r2SCAN run on YGaF6 in Fm-3m finished: formation energy = -3.67 eV per atom
r2SCAN run on SrBi2Sc2O7 in R32 finished: CBM effective mass = 1.56 m₀
PET-OMat-S (machine-learned potential) run on GaAlN2 in P4/mmm finished: V/N = 9.1 A^3/atom
BEEF-vdW run on Ti3Si4C7 in R3m finished: calculated band gap = 0.93 eV
PET-MAD-S 1.6 (machine-learned potential) run on YAlCO in P63mc finished: arithmetic mean of the Voigt and Reuss shear moduli = 102.5 GPa, polycrystalline Young's modulus (Hill) = 252.1 GPa, C11 = 287.1 GPa, C12 = 73.20 GPa, C13 = 102.9 GPa, C33 = 269.7 GPa
PBEsol run on HfAl7 in Fm-3m finished: V/N = 16.7 A^3/atom
PET-OMat-S (machine-learned potential) run on Sc6Bi3SbTe2 in C2 finished: V/N = 26.6 A^3/atom
LDA run on MgTaPt2 in P4/mmm finished: calculated band gap = 0.00 eV
optB88-vdW run on CuAg in P-6m2 finished: lowest zone-centre optic mode frequency (negative when imaginary) = 93.58 1/cm
rev-vdW-DF2 run on In2Ga3N3As2 in R3m finished: formation energy = -0.01 eV per atom
HSE06 run on Na5CuSbAs in R3m finished: calculated E_g^dir = 1.162 eV
MACE-MPA-0 (machine-learned potential) run on Ta2W2Ag in I4/mmm (remark: doubtful: it relaxed to a cell whose proportions differ from the given one's by over 8%) finished: V/N = 17.7 A^3/atom
PBEsol run on Te in P3121, at 1 GPa finished: arithmetic mean of the Voigt and Reuss shear moduli = 26.64 GPa, polycrystalline Young's modulus (Hill) = 66.51 GPa, C11 = 64.71 GPa, C12 = 16.80 GPa, C13 = 40.64 GPa, C33 = 99.47 GPa; vs experimental value: Te (P3121) at ambient pressure: shear modulus = 16.7 GPa (polycrystal, 298 K), C12 = 9 GPa (single crystal, 293 K, ultrasonic), C33 = 72.2 GPa (single crystal, 295 K, sound velocity); Te (P3221) at ambient pressure: C13 = 26 GPa; Te (trigonal, P3121) at ambient pressure: Young's modulus = 43 GPa, C11 = 32.7 GPa (single crystal, constant electric field)
MACE-MPA-0 (machine-learned potential) run on C15 NbCo2, +2% biaxial strain in the (001) plane finished: ΔE vs. the undeformed cell = 8.201 meV/atom, average in-plane stress (σ_xx + σ_yy)/2 (tensile > 0) = 5.073 GPa
HSE06 run on CoPSe in P213, on the lattice of RhPSe (remark: without LO-TO splitting) finished: highest optical phonon frequency at Γ = 389 1/cm
r2SCAN+rVV10 run on ZrW2O8 (zirconium tungstate) in P-3m1 (remark: doubtful: it relaxed to a cell whose proportions differ from the given one's by over 8%) finished: formation energy = -2.65 eV per atom
PBEsol run on Y2Co2Te in P-6m2 finished: V/N = 21.0 A^3/atom
r2SCAN run on Sr2ThCu2S5 in C2/m finished: CBM effective mass = 0.61 m₀
AM05 run on K2InCl5 in C2 finished: formation energy = -1.53 eV per atom
PET-OMat-S (machine-learned potential) run on ordered In0.25Al0.75As in P3m1 finished: mean phonon thermal conductivity κ_ph at a temperature of 300 K = 20.21 W/mK, κ_L (⊥ c, 300 K) = 24.74 W/mK, κ_L along the c axis at 300 K = 11.15 W/mK, average lattice thermal conductivity of the isotopically pure crystal at 300 K = 20.23 W/mK
rev-vdW-DF2 run on CdI2-type hafnium diselenide, +1% uniaxial strain along [0001] finished: V/N = 25.1 A^3/atom
PBEsol run on ordered GaAs0.8Sb0.2 in R3m (remark: without LO-TO splitting) finished: highest optical phonon frequency at Γ = 262 1/cm
LDA run on W3Ta in Pm-3n (remark: doubtful) finished: density of states within about 0.2 eV of the Fermi energy = 0.667 states/eV per atom
PBEsol run on ordered Ga0.25Al0.75P0.75As0.25 in Pmm2 finished: calculated band gap = 1.28 eV